| Formula | Space group | System | observed | Method | Remark | Result |
|---|---|---|---|---|---|---|
| WMo3Te8 | #25 | - | - | r²SCAN+rVV10 | - | cell volume per atom 25.8 Å³/atom |
| NbPt2Se6 | #164 | - | - | rev-vdW-DF2 | - | density of states within about 0.2 eV of the Fermi energy 0.373 states/eV per atom |
| B2 YAu | Pm-3m | - | volume 22.54 Å³/atom (diffraction) | PBEsol | - | cell volume per atom 22.4 Å³/atom |
| Hf3S4Se2 | #164 | P-3m1 order with 33% unlike pairs | - | r²SCAN+rVV10 | doubtful: it includes the strain energy of another functional's geometry | heat of formation -1.77 eV per atom |
| BaZnOS | #63 | -3% uniaxial strain along [100] | - | PBEsol | - | strain energy 6.194 meV atom⁻¹; uniaxial stress σ (positive in tension) -3.362 GPa |
| wurtzite GaAs | #186 | -2% biaxial strain in the (10-10) plane | - | PBEsol+D3 | - | strain energy 8.978 meV atom⁻¹; avg. in-plane stress (+ = tension) -3.248 GPa |
| BiFeO3 | #160 | - | BiFeO3 (perovskite): saturation moment per atom 0.01 μB (in a saturating field, 5 K, weak ferromagnetism of canted antiferromagnet, epitaxial film, SQUID magnetometry) | r²SCAN | - | magnetic moment per atom 0.90 μ_B/atom |
| KLiSnN2 | P-4m2 | +1% biaxial strain in the (100) plane, other dimensions held | - | HSE06@PBE | - | calculated smallest direct gap 1.609 eV |